{"compound": "tetragonal FeCoPd2P2", "space_group": "#115", "method": "AM05", "electronic DOS in a window of about ±0.4 eV centered on the Fermi energy [states/eV per atom]": 0.591}
{"compound": "orthorhombic K2TlCl3", "space_group": "#71", "system": "neutral thallium on the potassium site (Tl_K), 30-atom cell", "method": "HSE", "calculated largest gap near EF [eV]": 4.730, "calculated energy gap between occupied and unoccupied states [eV]": 4.730}
{"compound": "monoclinic Ga5Al3P2As6", "space_group": "#6", "system": "neutral arsenic on the phosphorus site (As_P) (next to 1 Al and 3 Ga), 32-atom cell, from the pure elements", "method": "r2SCAN+D4", "defect formation enthalpy ΔHf [eV]": 0.16}
{"compound": "hexagonal MgScAu2", "space_group": "#194", "system": "(11-20) slab, 11.3 Å film", "method": "optPBE-vdW", "electronic DOS in a window of about ±0.2 eV centered on the Fermi energy [states/eV per atom]": 0.810}
{"compound": "triclinic InGa2Al3Sb2P4", "space_group": "#1", "method": "r²SCAN", "mean interatomic distance between phosphorus and its 4 nearest neighbouring atoms [Å]": 2.426}
{"compound": "tetragonal MgCdZnO3", "space_group": "#115", "system": "neutral vacant zinc site (Va_Zn), 48-atom cell", "method": "GGA-PBEsol", "total magnetization of the cell [μ_B]": 2, "largest single-site spin moment (m_max) [μ_B]": 0.357}
{"compound": "monoclinic TiWO3", "space_group": "#12", "system": "(001) slab, 13.3 Å film", "method": "MS0", "remark": "doubtful: it includes the strain energy of another functional's geometry", "surface energy per unit area [J/m²]": 1.03}
{"compound": "MgZn4Se4Te", "space_group": "Cm", "method": "r²SCAN", "cell volume per atom [Å³ per atom]": 24.6}
{"compound": "tetragonal Pb2SSe", "space_group": "#129", "system": "(001) slab, 12.3 Å film", "method": "r²SCAN", "valence band maximum below the vacuum level [eV]": 4.56}
{"compound": "triclinic Ta2W2S7Te", "space_group": "#1", "system": "substitutional niobium on the tantalum site (Nb_Ta) (4-fold site), 1 in 4", "method": "rVV10", "remark": "doubtful: it relaxed to a cell whose proportions differ from the given one's by over 8%", "ΔE_sub [eV]": -0.15}
{"compound": "tetragonal Ti4Ga5Sn", "space_group": "#83", "system": "(110) slab, 13.4 Å film", "method": "MACE-MPA-0 (machine-learned potential)", "surface energy per unit area [J/m²]": 1.71}
{"compound": "tetragonal SrTiO3", "space_group": "I4/mcm", "system": "Au substituting for Ti, 1 in 8", "method": "GAM", "remark": "doubtful", "calculated largest gap near EF [eV]": 0.355, "expt.": "undoped SrTiO3 (perovskite, I4/mcm): band gap = 3.26 eV (single crystal, 3 K, optical absorption)"}
{"compound": "rhombohedral MgZn6O7", "space_group": "#146", "system": "neutral vacant oxygen site (Va_O) (site 2 of 3), 28-atom cell, from the pure elements", "method": "r²SCAN", "defect formation enthalpy ΔHf [eV]": 4.56}
{"compound": "orthorhombic Mg3PdAu", "space_group": "#63", "system": "(010) slab, 7.9 Å film", "method": "LDA", "remark": "doubtful: it includes the strain energy of another functional's geometry", "surface energy per unit area [J/m²]": 0.88}
{"compound": "rhombohedral Ba2LaTaO6", "space_group": "#148", "system": "substitutional sodium on the tantalum site (Na_Ta), 1 in 4", "method": "r2SCAN+rVV10", "remark": "doubtful", "total magnetization of the cell [μ_B]": 2}
{"compound": "Co2N", "system": "(100) slab, about 8 Å thick, with Ir for the outermost Co", "method": "HSE", "electronic DOS in a window of about ±0.2 eV centered on the Fermi energy [states/eV per atom]": 0.369}
{"compound": "triclinic ScInF4", "space_group": "#2", "system": "substitutional titanium on the scandium site (Ti_Sc), 1 in 6", "method": "HSE", "ΔE_sub [eV]": 2.00}
{"compound": "trigonal Sn3SeTe2", "space_group": "#164", "system": "substitutional arsenic on the selenium site (As_Se), 1 in 4", "method": "TPSS", "remark": "doubtful: it includes the strain energy of another functional's geometry", "ΔE_sub [eV]": 0.88}
{"compound": "hexagonal MnNi6Zn", "space_group": "#187", "system": "neutral hydrogen interstitial defect (H_i), 24-atom cell, from the pure elements", "method": "r2SCAN+rVV10", "defect formation enthalpy ΔHf [eV]": -0.07}
{"compound": "tetragonal Cd4ZnSeTe4", "space_group": "#119", "method": "HSE", "calculated lowest direct band-gap energy E_dir [eV]": 1.468}
{"compound": "hexagonal Sc5Te3", "space_group": "#193", "method": "PET-OMAD-S (machine-learned potential)", "stiffness matrix element C44 [GPa]": 21.65, "Poisson's ratio (Hill)": 0.340}
{"compound": "orthorhombic NbPtAu", "space_group": "#63", "system": "(001) slab, 9.2 Å film", "method": "r²SCAN", "surface energy per unit area [J/m²]": 1.94}
{"compound": "monoclinic AuCoS2", "space_group": "#13", "system": "(010) slab, 9.9 Å film", "method": "LDA", "electron work function [eV]": 5.24}
{"compound": "Ru2CoNi", "space_group": "R-3m", "system": "(11-20) surface, 3.9 Å film", "method": "HSE", "calculated band-gap energy [eV]": 0.00}